Calculated properties

PdSr$_{3}$Ba in Pm$\bar{3}$m, no. 221; DFT-r2SCAN; unit-cell parameter a 6.154 Å; ρ 3.610 g cm⁻³; mean nearest-neighbour (NN) spacing 3.332 Å
Au$_{3}$RbGe in R3m, no. 160; DFT-HSE06; unit-cell parameter a 6.956 Å; cell parameter along the c axis 8.945 Å; ρ 9.956 g cm⁻³; mean nearest-neighbour (NN) spacing 2.707 Å; average distance from Ge to its 6 nearest neighbors 2.592 Å
AgCuGe$_{2}$N$_{2}$O$_{2}$ in Pm, no. 6; DFT-r2SCAN; unit-cell parameter a 5.246 Å; b 3.065 Å; cell parameter along the c axis 6.959 Å; ρ 5.605 g cm⁻³; mean nearest-neighbour (NN) spacing 1.838 Å; β (conventional cell) 94.17 deg
Mn$_{2}$SrSb$_{2}$ in P$\bar{3}$m1, no. 164, (0001) biaxial strain, ε = -2%; DFT-PBEsol (remark: not the ground state); unit-cell parameter a 4.174 Å; cell parameter along the c axis 8.023 Å; ρ 6.050 g cm⁻³; mean nearest-neighbour (NN) spacing 2.737 Å; distance from strontium to the closest atom in its first coordination shell 3.265 Å; distance from strontium to the furthest atom in its first coordination sphere 3.265 Å [expt.: unstrained Mn2SrSb2 (P-3m1): a = 4.58, c = 7.73 Å (single crystal, 120 K, single-crystal XRD)]
YWN3 in R3c; DFT-r2SCAN; unit-cell parameter a 5.544 Å; cell parameter along the c axis 13.78 Å; ρ 8.552 g cm⁻³; mean nearest-neighbour (NN) spacing 1.971 Å; distance from tungsten to the closest atom in its first coordination shell 1.875 Å; distance from tungsten to the furthest atom in its first coordination sphere 1.875 Å
Zr$_{4}$P$_{2}$Se$_{3}$S in Pm, no. 6, -1.5% uniaxial strain parallel to [100]; r2SCAN+D3(BJ); unit-cell parameter a 6.336 Å; b 3.730 Å; cell parameter along the c axis 9.420 Å; ρ 5.315 g cm⁻³; mean nearest-neighbour (NN) spacing 2.617 Å; distance from phosphorus to the closest atom in its first coordination shell 2.614 Å
super-Cmcm indium antimonide, +2.4% uniaxial strain parallel to [001]; DFT-PBEsol; unit-cell parameter a 6.012 Å; b 6.186 Å; cell parameter along the c axis 17.69 Å; ρ 7.163 g cm⁻³; mean nearest-neighbour (NN) spacing 2.979 Å; distance from indium to the closest atom in its first coordination shell 3.006 Å [expt.: unstrained InSb (F-43m): density 5.78 g/cm³ (300 K)]
θ-alumina, at a pressure of 4.5 GPa; DFT-r2SCAN; unit-cell parameter a 11.69 Å; b 2.890 Å; cell parameter along the c axis 5.589 Å; ρ 3.698 g cm⁻³; mean nearest-neighbour (NN) spacing 1.775 Å; distance from oxygen to the closest atom in its first coordination shell 1.745 Å [expt.: Al2O3 (C2/m): a = 11.86, c = 5.63 Å (powder, X-ray diffraction, on the paper's own axes); Al2O3 (θ, C2/m) at ambient pressure: density 3.56 g/cm³ (293 K)]